Calculated properties

crystal & space group & case & functional & remark & highest optical phonon frequency at Γ [1/cm] & measured \\
\hline
ZnCuPd & I4mm & at the lattice parameters of PdAuZn & r²SCAN & without LO-TO splitting & 144 & - \\
AgSbS & C2/m & at 1.5 GPa & PET-MAD-S 1.6+D3(BJ) (machine-learned potential) & without LO-TO splitting & 284 & - \\
WTi2Mg & P4/mmm & - & HSE & without LO-TO splitting & 303 & - \\
SrBa3 & P-6m2 & - & SevenNet-0 (machine-learned potential) & without LO-TO splitting & 71 & - \\
monoclinic HfO2 & P21/c & - & PET-OMAD-S (machine-learned potential) & without LO-TO splitting & 751 & highest zone-centre phonon 773 cm⁻¹ (Raman scattering) \\
RbF2 & I4/mmm & +3% uniaxial strain along [100] & HSE & without LO-TO splitting & 431 & - \\
delta′-NbN & P63/mmc & pressure: 2.5 GPa & r²SCAN & without LO-TO splitting & 672 & - \\
CuWTi2 & Fm-3m & - & PET-OMat-S (machine-learned potential) & without LO-TO splitting & 240 & - \\
LaHfAs & P4/nmm & - & HSEsol & without LO-TO splitting & 195 & - \\
InCu2Mg & Fm-3m & - & LDA & without LO-TO splitting & 259 & - \\
Al2GaAs2P & Cm & - & PET-OMat-S (machine-learned potential) & without LO-TO splitting & 407 & - \\
Ru2Ge3 & P-4c2 & +1.5% (001) biaxial strain & r²SCAN & without LO-TO splitting & 315 & - \\
WMnFeAl & F-43m & +2% biaxial strain in the (001) plane & r²SCAN & without LO-TO splitting & 362 & - \\
GaBi2O4F & C2/m & - & SevenNet-0 (machine-learned potential) & without LO-TO splitting & 506 & - \\
GaPSSe3 & P1 & - & r²SCAN & without LO-TO splitting & 508 & - \\
CuNa2RbO2 & I4/mmm & - & SevenNet-l3i5 (machine-learned potential) & without LO-TO splitting & 613 & - \\